First-principles data

orthorhombic yttrium scandium indium nitride Y2ScInN4 (space group Pmmm) | r2SCAN | V/N 13.5 Å³ per atom
tetragonal Sr2Mn3Sb2O2 (space group I4/mmm), ferromagnetic | PBEsol | V/N 17.6 Å³ per atom
tetragonal Ca2Cu2CoO2S2 (space group I4/mmm) | PBEsol | formation energy -1.41 eV per atom
monoclinic niobium chromium nitride Nb5CrN6 (space group C2/m) | HSE06 (remark: not the ground state) | V/N 10.3 Å³ per atom
SiO2 (space group P212121), -1% biaxial strain in the (001) plane | non-SCC DFTB (tight binding) | energy relative to the unstrained structure 0.356 meV/atom | mean in-plane normal stress in the tension-positive convention -0.429 GPa
orthorhombic Ta-Mo-Ir-Co compound TaMoIr2Co4 (space group Cmmm), [001] axis strained uniaxially by -0.75% | PBEsol | length of lattice vector a 7.292 Å | unit-cell edge length b 7.433 Å | lattice parameter c 3.672 Å | theoretical density 14.97 g/cc | mean NN distance 2.575 Å | shortest Co–neighbor distance in the first coordination shell 2.563 Å
Cu2MnAlO4 (space group P-3m1) | HSE06 | largest on-site spin moment 3.937 Bohr magnetons
In2WO6 (space group I-42m) | PBEsol | lowest zone-centre optic mode frequency (negative when imaginary) 71.18 cm-1 | relative permittivity ε_r (electronic contribution, averaged over directions) 4.505 | directionally averaged long-wavelength refractive index 2.122 | birefringence Δn (n_e − n_o) -0.045
monoclinic strontium dioxide (SrO2) (space group C2/c), shear strain of +2.25% between the [010] and [001] directions | vdW-DF-cx (remark: doubtful: the differences between the cells may be largely numerical noise or rounding) | conduction-band effective mass 1.18 m₀
BaTiPb2O6 (space group P4mm) | SOGGA11-X | calculated smallest valence-to-conduction band gap at the same k-point 4.338 eV
orthorhombic HgGeSe (space group Pmn21) | r2SCAN (remark: doubtful: it relaxed to a cell whose proportions differ from the given one's by over 8%) | formation energy -0.10 eV per atom
triclinic hafnium titanium oxide HfTi7O16 (space group P1), [001] axis strained uniaxially by +1% | LDA | calculated electronic band gap 2.30 eV
Hf4CdC2As (space group P-6m2) | rMGGAC (remark: doubtful) | n(589 nm) 2.783
orthorhombic titanium cobalt palladium germanide Ti3CoPd2Ge3 (space group Amm2), ε_biax = +1% in the (001) plane, all other strains zero | PBEsol | D(E) averaged from about 0.2 eV below to about 0.2 eV above E_F 0.829 states/eV per atom | energy relative to the unstrained structure 2.722 meV/atom | mean in-plane normal stress in the tension-positive convention 3.689 GPa
orthorhombic thallium palladium selenide Tl2Pd3Se4 (space group Fmmm) | MACE-MPA-0 (machine-learned potential) (remark: doubtful: it relaxed to a cell whose proportions differ from the given one's by over 8%; without LO-TO splitting) | highest Γ-point phonon frequency 240 cm-1
tetragonal CsCoC4O4 (space group I-4) | HSE06 | formation energy -0.81 eV per atom
tetragonal GaAl4P4As (space group I-4) | GFN1-xTB (tight binding) | elastic modulus C44 47.71 GPa | Poisson's ratio (Voigt–Reuss–Hill average) 0.276 | empirically estimated Vickers hardness 5.502 GPa | longitudinal sound speed in the polycrystalline material 6.380 km/s | shear sound speed (polycrystalline) 3.549 km/s | Θ_D (elastic) 422.4 K
LiMnIrO6 (space group P312) | v2-sregTM (remark: doubtful) | D(E) averaged from about 0.4 eV below to about 0.4 eV above E_F 0.449 states/eV per atom | spin polarization near the Fermi level -24.30 % | largest on-site spin moment 2.418 Bohr magnetons
orthorhombic strontium copper nickel fluoride SrCuNi2F8 (space group Cmmm) | r2SCAN (remark: doubtful: two programs disagree under PBEsol) | net spin moment 0.42 μB per atom
cubic Hf-Ag compound HfAg3 (space group Pm-3m) | PBEsol | calculated electronic band gap 0.00 eV
trigonal lanthanum yttrium lutetium oxide La2Y3LuO9 (space group P3m1), under biaxial strain of +0.8% in the (10-10) plane | PBEsol | energy relative to the unstrained structure 0.482 meV/atom | mean in-plane normal stress in the tension-positive convention 0.814 GPa
rhombohedral Ga2Al2BAs5 (space group R3m), [0001] axis strained uniaxially by -1.2% | r2SCAN | V/N 20.9 Å³ per atom
trigonal strontium scandium iron oxide Sr2ScFe3O9 (space group P-3m1), in the unit cell of Sr2LaFe3O9 | PBEsol | net spin moment 0.64 μB per atom
cubic AsCu3 (space group Pm-3m) | HSE06 | calculated electronic band gap 0.00 eV
monoclinic magnesium bismuth oxide MgBi2O4 (space group C2/m) | HSE06 | length of lattice vector a 11.64 Å | unit-cell edge length b 3.267 Å | lattice parameter c 6.553 Å | theoretical density 8.199 g/cc | mean NN distance 2.142 Å | cell angle beta (conventional cell) 124.6 deg
monoclinic Li2In2Te3S (space group C2) | PET-OMAD-S (machine-learned potential) | G_Hill 11.99 GPa | VRH Young's modulus 31.48 GPa | Poisson's ratio (Voigt–Reuss–Hill average) 0.313 | longitudinal sound speed in the polycrystalline material 3.082 km/s | shear sound speed (polycrystalline) 1.609 km/s | Θ_D (elastic) 173.4 K
triclinic In2GaAl2BAs6 (space group P1), P1 ordering, 60% unlike pairs | PET-OMAD-S+D3(BJ) (machine-learned potential) | longitudinal sound speed in the polycrystalline material 4.791 km/s | shear sound speed (polycrystalline) 2.614 km/s | Θ_D (elastic) 309.6 K
orthorhombic tin(II) oxide (SnO) (space group Pmn21) | HSE06+D3(BJ) | calculated electronic band gap 2.06 eV; vs experimental value: SnO (P4/nmm): band gap = 0.7 eV
tetragonal nickel tantalate (NiTa2O6) (space group P-421m) | mBJ | largest on-site spin moment 1.802 Bohr magnetons; vs experimental value: NiTa2O6 (P42/mnm): ordered moment = 1.93 μB (for Ni, at 2 K, by neutron diffraction, on a powder)
tetragonal Ni-Cu-Ga compound Ni2CuGa (space group P4/mmm) | r2SCAN | incompressibility 188 GPa
tetragonal Au-Ag-Sn compound Au2AgSn (space group P4/mmm) | r2SCAN (remark: without LO-TO splitting) | highest Γ-point phonon frequency 152 cm-1
monoclinic Zn4SeTe2S (space group Cm), [001] axis strained uniaxially by -0.8% | DSH | calculated smallest valence-to-conduction band gap at the same k-point 2.150 eV